| crystal | symmetry | system | theory | volume per atom [Å3/atom] | expt. |
|---|---|---|---|---|---|
| Pd$_{2}$AgZn | Fm$\bar{3}$m | under 16 GPa | DFT (r2SCAN) | 14 | - |
| InAl$_{5}$As$_{3}$P$_{3}$ | P3m1 | - | r²SCAN-L | 22 | - |
| Heusler FeCo$_{2}$In | - | - | r²SCAN+rVV10 | 13 | volume 11.67 Å³/atom (diffraction) |
| δ-Al$_{3}$Ni$_{2}$ | - | - | EAM (force field) | 13 | - |